First-principles data

We ran r2SCAN on YAg2Sb (space group P63/mmc) and found that its mean atomic volume is 22.5 A^3/atom. We ran HSE06 on yttrium scandium indium nitride (Y3Sc3In2N8) (space group P2/m) and found that its mean atomic volume is 12.8 A^3/atom. When RbLi2BrCl2 (space group Immm) (+0.8% uniaxial strain along [010]) is calculated with r2SCAN+rVV10, the mean atomic volume is 24.0 A^3/atom. We ran PBEsol on MgCs2SiTeSe3 (space group Cm) and found that its mean atomic volume is 32.1 A^3/atom. We ran PBEsol on ZrS (space group P-62m) and found that its mean atomic volume is 19.2 A^3/atom. In experiments on ZrS (P4/nmm), the volume is 19.88 Å³/atom (diffraction). We ran r2SCAN on the Hg-Al compound HgAl8 (space group I4/mmm) and found that its mean atomic volume is 16.7 A^3/atom. When Pb2Zn2S3Te (space group Amm2) (at 2 GPa) is calculated with CHGNet 0.3.0 (machine-learned potential) (remark: doubtful: it relaxed to a cell whose proportions differ from the given one's by over 8%), the mean atomic volume is 26.6 A^3/atom. When Nb2MoS2Se4 (space group P3m1) is calculated with GFN1-xTB (tight binding) (remark: doubtful: it relaxed to a cell whose proportions differ from the given one's by over 8%), the mean atomic volume is 18.2 A^3/atom. We ran r2SCAN on the Mg-La-Zr compound Mg3LaZr2 (space group P4/mmm) and found that its mean atomic volume is 24.5 A^3/atom. When tungsten molybdenum silicide (W3MoSi8) (space group Cmmm) ((010) biaxial strain, ε = +1.2%) is calculated with r2SCAN, the mean atomic volume is 13.7 A^3/atom. When ZrNb2Ti3Ge2Si (space group Amm2) ((010) biaxial strain, ε = +1.2%) is calculated with PET-OMat-S (machine-learned potential), the mean atomic volume is 17.2 A^3/atom. We ran SOGGA11 on SnGe6Se3S2Te2 (space group Imm2) (remark: doubtful: it relaxed to a cell whose proportions differ from the given one's by over 8%) and found that its mean atomic volume is 22.0 A^3/atom.